DFT results

Formula & Space group & System & experiment & Method & Remark & Result \\
\hline
ordered SnS$_{0.8}$Se$_{0.2}$ & Immm, no. 71 & - & - & DFT-PBE & - & unit cell dimension a 4.163 angstrom; lattice parameter b 5.898 angstrom; unit-cell edge length c 20.82 angstrom; ρ 5.203 g/cm³; avg. NN distance r$_{NN}$ 2.923 angstrom; shortest bond length from Se to its first coordination sphere 2.949 angstrom \\
BaFe$_{2}$As$_{2}$ & I4/mmm, no. 139 & at 20 GPa & BaFe2As2 (Fmmm) at ambient pressure: volume = 20.28 Å³/atom (100 K, diffraction) & DFT-PBEsol & - & mean atomic volume 15.9 Å3/atom \\
Si$_{2}$TiO$_{6}$ & I4/mmm, no. 139 & - & - & DFT-PBEsol & doubtful: the gap is so narrow that the bands may be crossed or inverted & computed bandgap energy 0.06 eV \\
alpha-cristobalite SiO$_{2}$ & - & -0.5% uniaxial strain along [001] & - & DFT-PBE & - & lowest Γ-point phonon frequency excluding acoustic modes (imaginary reported as negative) 43.25 cm⁻¹ \\
beta-Sn$_{3}$N$_{4}$ & - & +1% biaxial strain in the (11-20) plane & - & DFT-PBE & - & mean atomic volume 17.3 Å3/atom \\
HfTi3O8 & C222 & - & - & GFN1-xTB (tight binding) & - & computed bandgap energy 1.62 eV \\
Pt$_{2}$Si & P$\bar{6}$2m, no. 189 & +1.2% biaxial strain in the (0001) plane & unstrained Pt2Si (I4/mmm): volume = 15.49 Å³/atom (diffraction) & PW91 & - & mean atomic volume 15.1 Å3/atom \\
B2 HfRu & - & - & - & DFT-PBE & - & average DOS within approximately ±0.2 eV of the Fermi level 0.214 states/eV per atom; average electron speed at the Fermi level 6.158 10⁵ m/s; ħω_p (directional average) 4.083 eV; bulk resistivity × MFP, directional mean 23.53 10⁻¹⁶ Ω m² \\
HfTaW$_{4}$ & F$\bar{4}$3m, no. 216 & - & - & SevenNet-l3i5 (machine-learned potential) & - & ΔH$_{f}$ -0.09 eV per atom \\
ordered HfSn$_{0.5}$Si$_{0.5}$O$_{4}$ & I$\bar{4}$m2, no. 119 & - & - & DFT-PBE & - & mean atomic volume 12.2 Å3/atom \\
ordered Ga$_{0.5}$Al$_{0.5}$Sb & P3m1, no. 156 & - & - & DFT (LDA) & without LO-TO splitting & ω$_{max}$(Γ) 324 cm⁻¹ \\
cubic NaTaO$_{3}$ & Pm$\bar{3}$m, no. 221 & - & volume = 12.15 Å³/atom (diffraction) & DFT-PBEsol & - & mean atomic volume 12.3 Å3/atom \\
ordered Ge$_{1.5}$Si$_{1.5}$N$_{4}$ & Pm, no. 6 & -0.5% uniaxial strain along [100] & - & PET-OMat-S (machine-learned potential) & - & mean atomic volume 11.6 Å3/atom \\
Sr2HfPbO6 & Fm-3m & - & - & DFT-r2SCAN & - & CBM effective mass 0.34 m₀ \\
cubic ZrO2 & Fm-3m & - & density = 5.89 g/cm³ (cubic, single crystal, synthetic gem cubic zirconia), a = 5.1 Å (fluorite) & DFT-PBEsol & - & ρ 6.302 g/cm³; avg. NN distance r$_{NN}$ 2.193 angstrom; unit cell dimension a 5.064 angstrom; mean bond length between the Zr site and its 8 nearest neighbours 2.193 angstrom \\
IrPtNiAl$_{3}$ & P4mm, no. 99 & - & - & DFT-PBEsol & - & ΔH$_{f}$ -0.85 eV per atom \\
YAl$_{7}$N$_{8}$ & P4/mmm, no. 123 & - & - & PET-OMat-S (machine-learned potential) & - & compression modulus 204 GPa \\
ordered Ga$_{0.5}$In$_{0.5}$As$_{0.5}$Sb$_{0.5}$ & R3m, no. 160 & - & - & optB86b-vdW & - & average DOS within approximately ±0.2 eV of the Fermi level 0.120 states/eV per atom \\
Ag$_{6}$InSn & P4/mmm, no. 123 & +3% biaxial strain in the (001) plane, other dimensions held & - & DFT (LDA) & - & average DOS within approximately ±0.2 eV of the Fermi level 0.313 states/eV per atom; mean biaxial stress (tension positive) 6.038 GPa \\
Lu2AsBi & R-3m & - & - & MACE-MPA-0 (machine-learned potential) & - & G$_{VRH}$ 36.63 GPa; E$_{Hill}$ 92.60 GPa; C$_{11}$ 104.2 GPa; C$_{12}$ 35.61 GPa; C$_{13}$ 50.88 GPa; C$_{33}$ 107.8 GPa \\
ZrSnO$_{4}$ & P$\bar{4}$m2, no. 115 & - & - & DFT-PBEsol & - & computed bandgap energy 1.67 eV \\
BaPI & Cc, no. 9 & +0.8% biaxial strain in the (010) plane & - & PET-OMat-S (machine-learned potential) & - & strain energy per atom 0.561 meV/atom; mean biaxial stress (tension positive) 0.310 GPa \\
In4Se3 & R-3m & on the lattice of Bi4Se3 & unstrained In4Se3 (Pnnm): band gap = 0.62 eV (optical measurement) & SCAN & - & computed bandgap energy 0.00 eV \\
ordered GaTe$_{0.5}$Se$_{0.5}$ & P4$_{2}$/mcm, no. 132 & - & GaTe0.5Se0.5 (alloy, monoclinic, C2/m): band gap = 1.8 eV (nanostructure, photoluminescence) & DFT-PBEsol & - & computed bandgap energy 0.00 eV \\